DFT results

With SevenNet-0 (machine-learned potential), we obtain for Pb4C2SnGe [P3m1] (1 + 1 superlattice) a formation energy of 0.94 eV per atom.
With MACE-MPA-0 (machine-learned potential), we obtain for potassium hexabromoselenate [#225] a volume of 34.6 Å³ per atom. In experiments on it, the volume is 30.91 Å³/atom (diffraction).
Calculations on AgNi$_2$In [#123] with GGA-PBE yield a formation energy of 0.02 eV per atom.
With GGA-PBEsol, we obtain for Cr [Im-3m] a density of 7.757 g/cm³, a mean distance to the nearest neighbour of 2.436 Å, a lattice constant a of 2.813 Å and a mean distance from Cr to its 8 nearest neighbours of 2.436 Å. In the lab, Cr (Im-3m) shows a density of 7.19 g/cm³ (at STP) and a = 2.885 Å (293 K, X-ray diffraction).
With HSE, we obtain for an ultrathin sheet of GeBrI (2L, parallel, top-layer I over bottom-layer Ge) (remark: doubtful) an electron affinity of 4.22 eV.
With GGA-PBEsol, we obtain for RuRhCoNi [#7] (2/2 SL) a density of 11.03 g/cm³, a mean distance to the nearest neighbour of 2.480 Å, a lattice constant a of 8.144 Å, a lattice constant b of 5.239 Å, a lattice constant c of 4.540 Å and a β of the conventional cell of 90.01 °.
Calculations on an ultrathin sheet of cadmium(II) chloride (bilayer, one layer rotated by 180°, Cl directly above Cl) with r²SCAN yield an ionization energy of 8.34 eV.
Calculations on SrScSi$_4$ [#119] with r²SCAN yield a density of states within about 0.4 eV of the Fermi level of 0.328 states/eV per atom.
Calculations on BaNiPdAs$_2$ [#11] (1/1 SL) with revPBE (remark: doubtful: it includes the strain energy of another functional's geometry) yield a formation energy of -0.64 eV per atom.
With PET-OMat-S (machine-learned potential), we obtain for Mg$_2$Cu$_2$SnSb [#31] (2/2 SL) a bulk modulus of 68 GPa.
Calculations on an ultrathin sheet of BeSiCS with PBE+D3 yield a formation energy of 0.17 eV per atom.
Calculations on CoNiCu [#156] with WC yield a density of states within about 0.4 eV of the Fermi level of 1.006 states/eV per atom, a spin polarisation near the Fermi level of -64.68 % and a largest spin moment on one atom of 1.648 μB.
With HSE, we obtain for a sheet of PbBi2Te4 (two layers, parallel, Te over Bi) a calculated smallest direct gap of 1.143 eV.
Calculations on an ultrathin sheet of GeBiSbS$_4$ with rSCAN (remark: doubtful: it includes the strain energy of another functional's geometry) yield a formation energy of -0.25 eV per atom.
With GGA-PBE, we obtain for HfTaZr2Nb2N6 [P3m1] (2 + 2 superlattice) a volume of 11.4 Å³ per atom.
Calculations on La2SbF2Cl [P4mm] with GGA-PBE yield a lattice constant a of 4.365 Å, a lattice constant c of 7.121 Å, a density of 5.789 g/cm³, a mean distance to the nearest neighbour of 2.754 Å and a mean distance from Cl to its 9 nearest neighbours of 3.143 Å.
With RPBE, we obtain for FeCoB$_2$ [#31] (remark: doubtful: it includes the strain energy of another functional's geometry) a formation energy of -0.31 eV per atom.
With GGA-PBEsol, we obtain for an ultrathin sheet of lead(II) bromide (bilayer, one layer rotated by 180°, Br directly above Pb) an electron affinity of 4.33 eV.
Calculations on YScIn [#156] (4/4 SL) with vdW-DF2 (remark: doubtful) yield a density of states within about 0.4 eV of the Fermi level of 1.168 states/eV per atom.
Calculations on FeCoPdNi [#160] with EAM (force field) yield a volume of 12.3 Å³ per atom.
With GLLB-SC, we obtain for cubic SrTiO3 [Pm-3m] (remark: doubtful) a hole mass (harmonic mean over directions) of 2.140 m_e.
With PBE+D3(BJ), we obtain for BaSrCuO$_2$Br [#166] (2/2 SL) (remark: doubtful: it includes the strain energy of another functional's geometry) a formation energy of -2.10 eV per atom.
With GGA-PBEsol, we obtain for Ta$_2$CN [#189] (2/2 SL) a density of states within about 0.4 eV of the Fermi level of 0.308 states/eV per atom.
Calculations on ε-dititanium nitride with LAK yield a density of states within about 0.4 eV of the Fermi level of 0.454 states/eV per atom.